{"formula": "trigonal barium titanium niobium sulfide (Ba₂TiNbS₆)", "sg": "#164", "xc": "DFT-PBEsol", "formation energy [eV per atom]": -1.89}
{"formula": "orthorhombic barium yttrium tantalum fluoride (Ba₂YTaF₁₂)", "sg": "#21", "case": "uniaxially strained by +2% along [010]", "xc": "DFT-PBEsol", "energy relative to the unstrained cell [meV/atom]": 0.700, "uniaxial stress, positive in tension [GPa]": 0.738}
{"formula": "hexagonal NbMoN₂Br₂", "sg": "#187", "xc": "DFT (LDA)", "remark": "doubtful: it includes the strain energy of another functional's geometry", "formation energy [eV per atom]": -0.29}
{"formula": "ZnSnO3", "sg": "C2/m", "xc": "DFT-PBE", "electron effective mass [electron masses]": 0.17}
{"formula": "tetragonal calcium palladium germanide (CaPd₂Ge₂)", "sg": "#139", "case": "+3% (001) biaxial strain", "xc": "DFT-PBEsol", "density of states within about 0.2 eV of the Fermi level [states/eV per atom]": 0.523, "energy relative to the unstrained cell [meV/atom]": 7.557, "mean in-plane stress, positive in tension [GPa]": 2.301}
{"formula": "tetragonal tin oxide (SnO₂)", "sg": "#137", "measured": "SnO2 (rutile, P42/mnm): band gap 3.8 eV (powder, UV-vis-NIR diffuse reflectance)", "xc": "hybrid DFT (HSE06)", "calculated band gap [eV]": 2.62}
{"formula": "monoclinic In₂Ga₂N₃As", "sg": "#6", "xc": "DFT-PBE", "volume [Å³ per atom]": 16.5}
{"formula": "monoclinic strontium ruthenium oxide (SrRuO₃)", "sg": "#12", "case": "+1% (100) biaxial strain", "xc": "DFT-PBE", "longest distance from Ru to its first shell of neighbours [Å]": 2.019, "strain normal to the (100) plane [%]": -1.643}
{"formula": "tetragonal cadmium tin sulfide (CdSn₄S₅)", "sg": "#139", "xc": "DFT-PBEsol", "formation energy [eV per atom]": -0.46}
{"formula": "rhombohedral C₃Si₂", "sg": "#160", "case": "+1.5% (0001) biaxial strain", "xc": "revPBE", "hole mass (harmonic mean over directions) [m_e]": 0.628}
{"formula": "tetragonal lanthanum scandium aluminum oxide (La₂ScAlO₆)", "sg": "#123", "case": "at p = 8 GPa", "xc": "mBJ", "hole mass (harmonic mean over directions) [m_e]": 0.842}
{"formula": "SbP2", "sg": "P21/m", "xc": "r²SCAN+D3(BJ)", "density of states within about 0.2 eV of the Fermi level [states/eV per atom]": 0.359}
{"formula": "WMo3S4Se4", "sg": "Pm", "case": "-3% biaxial strain in the (001) plane", "xc": "GLLB-SC", "calculated band gap [eV]": 1.32}
{"formula": "rhombohedral lithium nickel zinc oxide (Li₃Ni₄ZnO₈)", "sg": "#166", "xc": "PBE+U", "magnetic moment [μB per atom]": 0.31}
{"formula": "orthorhombic lead hafnium titanium oxide (Pb₂HfTiO₆)", "sg": "#25", "case": "+1.6% (001) biaxial strain", "xc": "DFT-PBE", "lowest optical phonon at the zone centre (negative if imaginary) [cm⁻¹]": -122.7, "mean electronic relative permittivity": 6.365, "long-wavelength refractive index (mean over directions)": 2.523}
{"formula": "trigonal Zn₃SeTe₂", "sg": "#156", "xc": "DFT (LDA)", "electron effective mass [electron masses]": 0.09}
{"formula": "ScNi2", "sg": "Fd-3m", "measured": "formation enthalpy -129 kJ/mol (powder, direct synthesis calorimetry)", "xc": "DFT-PBE", "formation energy [eV per atom]": -0.53}
{"formula": "orthorhombic Pt-Pd-Zn compound PtPdZn₂", "sg": "#47", "case": "-1% (001) biaxial strain", "xc": "PET-OMAD-S (machine-learned potential)", "energy relative to the unstrained cell [meV/atom]": 2.349, "mean in-plane stress, positive in tension [GPa]": -2.729}
{"formula": "ErHgSn", "sg": "F-43m", "xc": "DFT (r2SCAN)", "magnetic moment [μB per atom]": 0.87}
{"formula": "KAgBr2", "sg": "P-3m1", "case": "+1.5% biaxial strain in the (0001) plane", "xc": "DFT-PBEsol", "volume [Å³ per atom]": 28.6}
{"formula": "orthorhombic B₃Sb₂As", "sg": "#44", "case": "-1.5% (001) biaxial strain", "xc": "HSE06+D3(BJ)", "calculated band gap [eV]": 1.16}
{"formula": "tetragonal cobalt iodide (CoI₂)", "sg": "#123", "xc": "SCAN", "remark": "not the ground state", "density of states within about 0.2 eV of the Fermi level [states/eV per atom]": 0.649, "mean Fermi velocity [10⁵ m/s]": 3.525, "spin polarisation near the Fermi level [%]": -56.99, "largest spin moment on one atom [μB]": 2.196}
{"formula": "monoclinic tin silicide (SnSi₇)", "sg": "#6", "xc": "PET-OMat-S (machine-learned potential)", "bulk modulus [GPa]": 77}
{"formula": "Ca3HfTi2O9", "sg": "P-3m1", "xc": "DFT (r2SCAN)", "density [g/cm³]": 4.891, "mean distance to the nearest neighbour [Å]": 2.070, "lattice constant a [Å]": 5.537, "lattice constant c [Å]": 6.885, "mean distance from the Ca site to its 12 nearest neighbours [Å]": 2.787}
{"formula": "monoclinic InHgAsS₃", "sg": "#9", "case": "at the lattice parameters of AgHgAsS₃", "xc": "DFT-PBE", "remark": "doubtful: the gap is so narrow that the bands may be crossed or inverted", "calculated band gap [eV]": 0.07}
{"formula": "monoclinic bismuth tantalum niobium oxide (Bi₂TaNbO₈)", "sg": "#6", "xc": "optB88-vdW", "calculated band gap [eV]": 2.15}
{"formula": "hexagonal zirconium indium aluminum carbide (Zr₄InAlC₂)", "sg": "#187", "xc": "PET-OMat-S (machine-learned potential)", "remark": "without LO-TO splitting", "highest zone-center phonon [cm⁻¹]": 564}
{"formula": "Ca3P2", "sg": "P-3m1", "xc": "DFT-PBEsol", "remark": "without LO-TO splitting", "highest zone-center phonon [cm⁻¹]": 275}
{"formula": "cubic zinc telluride (ZnTe)", "sg": "#216", "measured": "band gap 2.25 eV (sphalerite, at Γ)", "xc": "GW (G0W0 from LDA)", "calculated smallest direct gap [eV]": 1.740}
{"formula": "TaW2MoS8", "sg": "P3m1", "xc": "GFN1-xTB (tight binding)", "lowest optical phonon at the zone centre (negative if imaginary) [cm⁻¹]": 11.86}
{"formula": "trigonal WMoS₂Se₂", "sg": "#156", "case": "-3.6% (0001) biaxial strain", "xc": "GFN1-xTB (tight binding)", "remark": "doubtful: it relaxed to a cell whose proportions differ from the given one's by over 8%", "volume [Å³ per atom]": 17.0}
{"formula": "Al3B5N8", "sg": "Pmm2", "case": "at 8 GPa", "xc": "HSE06@PBE", "calculated smallest direct gap [eV]": 3.933}